DFT results

Experimentally, CdSnAs2 (chalcopyrite, I-42d) has a density of 5.72 g/cm³. Calculations on CdSnAs2 (Ama2) with r2SCAN yield an a of 8.689 Å, a lattice parameter b of 8.667 Å, a unit-cell edge length c of 12.13 Å, a ρ_calc of 5.541 g/cm³, a nearest-neighbor distance averaged over all atoms of 2.608 Å and a shortest Sn nearest-neighbour distance of 2.543 Å. When RuTa (Pm-3m) is measured, a = 3.187 Å (diffraction). When RuTa (L1_0, P4/mmm) is measured, the density is 14.83 g/cm³. With r2SCAN, we obtain for β-RuTa an a of 3.159 Å, a ρ_calc of 14.85 g/cm³, a nearest-neighbor distance averaged over all atoms of 2.736 Å, a shortest Ta nearest-neighbour distance of 2.736 Å and a longest Ta bond length in the first coordination shell of 2.736 Å. With rev-vdW-DF2, we obtain for Cr2MnO8 (P-3) (parallel spin alignment) an a of 5.063 Å, a unit-cell edge length c of 6.599 Å, a ρ_calc of 3.253 g/cm³ and a nearest-neighbor distance averaged over all atoms of 1.667 Å. With r2SCAN, we obtain for ZrIr2Au (P4/mmm) (-1% uniaxial strain along [001]) an a of 4.109 Å, a unit-cell edge length c of 3.830 Å, a ρ_calc of 17.28 g/cm³, a nearest-neighbor distance averaged over all atoms of 2.808 Å, a shortest Ir nearest-neighbour distance of 2.808 Å and a longest Ir bond length in the first coordination shell of 2.905 Å. Calculations on Cr2TiS6 (C2/m) (ε_[010] = -1.5%, uniaxial) with rVV10 yield an a of 12.54 Å, a lattice parameter b of 3.346 Å, a unit-cell edge length c of 8.080 Å, a ρ_calc of 3.503 g/cm³, a nearest-neighbor distance averaged over all atoms of 2.368 Å and a shortest S nearest-neighbour distance of 2.353 Å. Experiment gives Bi3AgS5 (C2/m) a = 13.305, b = 4.042, c = 16.417 Å (X-ray diffraction, on the paper's own axes). Experiment gives unstrained Bi3AgS5 (C2/m) a density of 6.8 g/cm³ (pycnometer). Calculations on pavonite (Bi3AgS5) (+1.5% biaxial strain parallel to (100)) with r2SCAN yield an a of 13.29 Å, a lattice parameter b of 4.098 Å, a unit-cell edge length c of 16.85 Å, a ρ_calc of 6.513 g/cm³, a nearest-neighbor distance averaged over all atoms of 2.643 Å and a shortest S nearest-neighbour distance of 2.550 Å. Calculations on SiF4 (C2/c) with HSE06+D3 (remark: doubtful: two programs disagree under rVV10) yield an a of 9.002 Å, a lattice parameter b of 4.430 Å and a unit-cell edge length c of 8.502 Å. With HSE06+D3, we obtain for LiSbS2 (Pnma) (remark: doubtful: two programs disagree under rev-vdW-DF2) an a of 5.912 Å. Measurements on In8PdCe2 (tetragonal Ho2CoGa8-type, P4/mmm) at ambient pressure find a = 4.695, c = 12.2 Å (X-ray powder diffraction). Calculations on In8PdCe2 (P4/mmm) (under 2 GPa pressure) with PBEsol yield an a of 4.612 Å, a unit-cell edge length c of 11.92 Å, a ρ_calc of 8.548 g/cm³, a nearest-neighbor distance averaged over all atoms of 2.995 Å, a shortest Ce nearest-neighbour distance of 3.182 Å and a longest Ce bond length in the first coordination shell of 3.687 Å. Calculations on Y2NiGe3 (P6/mmm) (+3% biaxial strain in the (11-20) plane) with r2SCAN yield an a of 8.309 Å, a unit-cell edge length c of 4.202 Å, a ρ_calc of 6.145 g/cm³, a nearest-neighbor distance averaged over all atoms of 2.559 Å, a shortest Y nearest-neighbour distance of 3.106 Å and a longest Y bond length in the first coordination shell of 3.288 Å. Experiment gives LaSeCl (Pnma) a = 7.606, b = 4.335, c = 9.101 Å (on the paper's own axes). Calculations on LaSeCl (Pnma) with HSE06 yield an a of 7.619 Å, a lattice parameter b of 4.348 Å, a unit-cell edge length c of 9.109 Å, a ρ_calc of 5.576 g/cm³ and a nearest-neighbor distance averaged over all atoms of 2.978 Å. In the lab, unstrained YFe2Ge2 (ThCr2Si2-type tetragonal, I4/mmm) shows a = 3.968, c = 10.463 Å (X-ray powder diffraction refinement). Calculations on YFe2Ge2 (I4/mmm) (+0.75% biaxial strain in the (001) plane) with PBEsol yield an a of 3.981 Å, a ρ_calc of 7.385 g/cm³, a nearest-neighbor distance averaged over all atoms of 2.465 Å, a shortest Fe nearest-neighbour distance of 2.307 Å, a longest Fe bond length in the first coordination shell of 2.307 Å and a lattice strain Δd/d0 of the (001) planes of -1.034 %. Experiment gives SnCuLa3Se7 (P63) a = 10.721, c = 6.277 Å (hexagonal) and a density of 6.1208 g/cm³ (hexagonal, calculated from X-ray cell). Calculations on SnCuLa3Se7 (P6_3) with r2SCAN yield an a of 10.76 Å, a unit-cell edge length c of 6.377 Å, a ρ_calc of 5.978 g/cm³ and a nearest-neighbor distance averaged over all atoms of 2.585 Å. As measured, unstrained Nb4O5 (P42/nmc) has a = 6.651, c = 4.814 Å (diffraction). With r2SCAN, we obtain for Nb4O5 (P42/nmc) (-2.4% biaxial strain in the (110) plane) an a of 6.646 Å, a unit-cell edge length c of 4.695 Å, a ρ_calc of 7.239 g/cm³, a nearest-neighbor distance averaged over all atoms of 2.072 Å, a shortest O nearest-neighbour distance of 2.056 Å and a longest O bond length in the first coordination shell of 2.185 Å. Calculations on Ti2Ge (I4/mcm) with r2SCAN yield an a of 6.178 Å, a unit-cell edge length c of 5.076 Å, a ρ_calc of 5.772 g/cm³ and a nearest-neighbor distance averaged over all atoms of 2.616 Å. With PBE+U, we obtain for V3YNaO8 (P3m1) an a of 5.885 Å and a unit-cell edge length c of 5.270 Å.